DFT results

| crystal | symmetry | system | measured | theory | remark | result |
|---|---|---|---|---|---|---|
| Cd1 O4 Zn3 | No. 215 | - | - | mBJ | - | effective mass of electrons 0.31 mₑ |
| H1 S2 Ti1 | No. 63 | - | - | PBEsol | - | density 3.198 g/cm³; mean nearest-neighbour distance 2.008 Å; lattice parameter along the a axis 3.419 Å; b-axis length 14.37 Å; lattice parameter c 4.778 Å; average nearest-neighbor distance at the 6-coordinate Ti site 2.428 Å |
| Ir1 Pt1 Si2 | No. 31 | - | - | r2SCAN+rVV10 | - | density of electronic states g(E) within roughly 0.2 eV on either side of the Fermi level 0.122 states/eV per atom |
| S5 Ta2 | No. 139 | - | - | revPBE | doubtful: it includes the strain energy of another functional's geometry | heat of formation -0.50 eV/atom |
| Se1 Te1 V1 | - | freestanding sheet, in the MoSeTe lattice | - | PBE | without LO-TO splitting | maximum zone-center phonon frequency (no LO-TO splitting) 325 cm^-1 |
| In2 S1 Se1 | - | freestanding sheet | - | PBE+D3(BJ) | - | calculated lowest direct bandgap 1.657 eV |
| Cl1 Cu3 S3 Te1 | No. 160 | +1% biaxial (11-20) strain at constant perpendicular cell length | - | HSEsol | - | calculated lowest direct bandgap 1.869 eV |
| Cd2 S1 Te2 Zn1 | No. 44 | biaxial ε_∥ = -1%, (001) plane | - | LDA | - | lattice parameter along the a axis 4.191 Å; b-axis length 4.251 Å; lattice parameter c 18.32 Å; density 5.878 g/cm³; mean nearest-neighbour distance 2.553 Å; minimum first-shell distance around Cd 2.522 Å |
| Ag1 Cs4 F5 | No. 12 | - | - | SevenNet-l3i5 (machine-learned potential) | - | compression modulus 6 GPa |
| Al1 Ga1 Sb2 | No. 156 | - | - | GLLB-SC | - | calculated band gap E_g 0.48 eV |
| TiMoN2 | P63/mmc | at 8 GPa | - | PBEsol | - | lowest ω_opt(Γ) (< 0 if imaginary) 138.6 cm^-1 |
| PdIn | P3m1 | - | - | PBEsol | - | average volume per atom 18.8 Å^3/atom |
| tetragonal GeS2 | I-42d | -1.5% biaxial strain in the (110) plane | unstrained GeS2 (I-42d): volume = 22.88 Å³/atom (diffraction) | PBEsol | - | average volume per atom 23.0 Å^3/atom |
| Mn1 N2 O6 | No. 205 | uniaxially strained by -2% along [111] | unstrained Mn1 N2 O6 (Pa-3): volume = 11.85 Å³/atom (diffraction) | PBEsol | - | average volume per atom 12.3 Å^3/atom |
| N1 W1 Zr1 | No. 156 | - | - | SevenNet-0 (machine-learned potential) | - | G_Hill 68.21 GPa; Young's modulus E in the Hill approximation 184.1 GPa; elastic constant C11 298.1 GPa; elastic constant C12 146.8 GPa; elastic constant C13 157.2 GPa; elastic constant C33 314.0 GPa |
| Co4 Ti1 W1 | No. 166 | - | - | WC | - | density of electronic states g(E) within roughly 0.4 eV on either side of the Fermi level 1.549 states/eV per atom; spin polarization around the Fermi energy -17.50 %; largest atomic spin magnetic moment 0.553 Bohr magnetons |
| Bi2 Ge1 S1 Te3 | - | freestanding sheet | - | HSE06@PBE | doubtful | electron affinity (EA) 4.71 eV |
| Br1 I2 Pb1 Rb1 | No. 123 | under 2 GPa | - | PBE | - | lattice parameter along the a axis 6.193 Å; lattice parameter c 5.777 Å; density 4.695 g/cm³; mean nearest-neighbour distance 3.241 Å; minimum first-shell distance around I 3.096 Å; distance from I to its farthest first-shell neighbor 3.096 Å |
| N6 Sc5 Y1 | No. 12 | - | - | PET-MAD-S 1.6+D3(BJ) (machine-learned potential) | without LO-TO splitting | maximum zone-center phonon frequency (no LO-TO splitting) 672 cm^-1 |
| SrC2-II | C2/c | - | volume = 19.25 Å³/atom (diffraction) | r2SCAN | - | average volume per atom 19.3 Å^3/atom |
| Sb1 Ta1 | No. 194 | - | - | PBE | without LO-TO splitting | maximum zone-center phonon frequency (no LO-TO splitting) 166 cm^-1 |
| C1 Si2 Sn2 | No. 160 | - | - | SevenNet-0 (machine-learned potential) | - | G_Hill 14.97 GPa; Young's modulus E in the Hill approximation 41.31 GPa; elastic constant C11 66.07 GPa; elastic constant C12 47.32 GPa; elastic constant C13 49.02 GPa; elastic constant C33 106.0 GPa |
| O5 Ta1 V1 | No. 11 | - | - | PBEsol | - | calculated lowest direct bandgap 1.716 eV |
| C2 Si1 Ti1 | No. 156 | - | - | PET-OMat-S (machine-learned potential) | - | compression modulus 175 GPa |
| Cu1 Pd3 | No. 65 | in the Ni3Cu lattice | - | PBEsol | - | density of electronic states g(E) within roughly 0.2 eV on either side of the Fermi level 0.750 states/eV per atom |
| HfZr5N6 | C2/m | - | - | PBEsol | - | lattice parameter along the a axis 16.70 Å; b-axis length 3.211 Å; lattice parameter c 5.565 Å; density 8.479 g/cm³; mean nearest-neighbour distance 2.257 Å; β (conventional cell) 109.4 deg |
| fluorite-type LuH2 | Fm-3m | +0.75% biaxial strain in the (110) plane | unstrained LuH2 (cubic fluorite, Fm-3m): band gap = 0 eV (metallic, no gap) | LDA | - | calculated band gap E_g 0.00 eV |
| hedenbergite (CaFeSi2O6) | - | - | - | PBEsol+U | - | net magnetization 0.40 Bohr magnetons per atom |
| MoSSe | - | sheet, +1.6% uniaxial strain in its plane, at right angles to a shortest lattice vector | - | LDA | doubtful | hole conductivity effective mass (directional harmonic mean) 0.646 mₑ |
| GaAlPSb | R3m | +2% biaxial strain in the (0001) plane | - | MACE-MPA-0 (machine-learned potential) | - | average volume per atom 25.5 Å^3/atom |
| BiF3 | Pnma | +1% biaxial strain in the (001) plane | unstrained BiF3 (Fm-3m): volume = 12.10 Å³/atom (295 K, diffraction) | PBEsol | - | average volume per atom 13.4 Å^3/atom |
| Mo1 S2 Te2 W1 | No. 156 | - | - | LDA | - | heat of formation -0.58 eV/atom |